At the AM05 level, pyrochlore ytterbium dititanate shows an a-axis lattice constant of 10.011 Å. As measured, Yb2Ti2O7 (Fd-3m) has a = 10.03 Å (pyrochlore). At the revPBE level, vacancy-ordered double perovskite rubidium hexabromostannate(IV) in Fm-3m shows an a-axis lattice constant of 11.464 Å. Measurements on Rb2SnBr6 (Fm-3m) find a = 10.6 Å (J1_1 (K2PtCl6 type), diffraction). According to r2SCAN, Mn3Ta2O8 in I41/a has an a-axis lattice constant of 11.233 Å and a cell length c of 9.797 Å. When it is measured, a = 11.213, c = 9.772 Å (tetragonal anion-deficient fluorite-related, single crystal, 100 K, single-crystal XRD). According to PBE+D3, RbAg2SbS4 in P3221 has an a-axis lattice constant of 6.609 Å and a cell length c of 16.611 Å. Experimentally, it has a = 6.63, c = 16.7 Å (crystal structure determination). At the revTPSS level, alpha-iron tetraphosphide shows an a-axis lattice constant of 4.589 Å, a b of 13.566 Å, a cell length c of 6.948 Å and an interaxial angle β of 101.42 deg. At the BLYP level, LuPd3 in Pm-3m shows an a-axis lattice constant of 4.164 Å. Experimentally, LuPd3 (Pm-3m) has a = 4.029 Å (diffraction). At the RPBE level, Ba3P3O10Cl in Pca21 shows an a-axis lattice constant of 14.760 Å, a b of 5.766 Å and a cell length c of 14.655 Å. Measurements on it find a = 14.277, b = 5.597, c = 14.159 Å (293 K, diffraction, on the paper's own axes). According to HSE06, LBO (LiB3O5) in Pna21 has an a-axis lattice constant of 8.428 Å, a b of 7.339 Å and a cell length c of 5.196 Å. In experiments on LiB3O5 (Pna21), a = 8.444, b = 7.377, c = 5.189 Å (173 K, diffraction, on the paper's own axes). According to BLYP, C49 zirconium disilicide has an a-axis lattice constant of 3.756 Å, a b of 15.310 Å and a cell length c of 3.710 Å. Experimentally, ZrSi2 (Cmcm) has a = 3.697, b = 14.74, c = 3.666 Å (powder, Debye-Scherrer X-ray diffraction, on the paper's own axes). At the r²SCANh level, USi2 in I41/amd shows an a-axis lattice constant of 3.949 Å and a cell length c of 14.594 Å. In the lab, it shows a = 3.922, c = 14.154 Å (diffraction). At the HSEsol level, wadeite-type potassium tetrasilicate shows an a-axis lattice constant of 6.571 Å and a cell length c of 9.494 Å. Experimentally, K2Si4O9 (P63/m) has a = 6.612, c = 9.51 Å (diffraction). According to PBE0, half-Heusler LiCdP in F-43m has an a-axis lattice constant of 6.086 Å. Measurements on it find a = 6.087 Å (MgAgAs type). According to SCAN, marcasite-type osmium diantimonide has an a-axis lattice constant of 5.925 Å, a b of 6.682 Å and a cell length c of 3.233 Å. Experimentally, it has a = 5.938, b = 6.696, c = 3.204 Å (298 K, diffraction, on the paper's own axes). At the optB86b-vdW level, rock-salt thorium(IV) carbide in Fm-3m shows an a-axis lattice constant of 5.330 Å. In experiments on ThC (Fm-3m), a = 5.342 Å (B1 (NaCl)). At the optB86b-vdW level, YAG (yttrium aluminium garnet) in Ia-3d shows an a-axis lattice constant of 12.045 Å. In experiments on it, a = 12 Å (cubic). At the optB88-vdW level, tolbachite (CuCl2) in C2/m shows an a-axis lattice constant of 6.963 Å, a b of 3.316 Å, a cell length c of 6.659 Å and an interaxial angle β of 121.31 deg. In the lab, it shows a = 6.799, b = 3.294, c = 6.772 Å (monoclinic layered, 2.55 K, neutron powder diffraction, on the paper's own axes).